Simulation summary

In3N2Sb (P3m1)
functional: PBE+D2
remark: doubtful: it includes the strain energy of another functional's geometry
energy of formation: 0.13 eV/atom

LiBaGaP2 (I-4m2), +2% uniaxial strain along [001], other dimensions held
functional: GLLB-SC
hole mass (harmonic mean over directions): 0.385 m_e

Ta3Nb3C4N2 (No. 6), +4.5% strain applied along the [001] axis
functional: PBE
longest distance from Nb to its first shell of neighbours: 2.233 Å
mean transverse strain: -1.274 %

fluorite TiO2
functional: PBEsol
volume: 9.1 Å³/atom
experimental value: TiO2 (P42/mnm): volume = 10.38 Å³/atom (diffraction)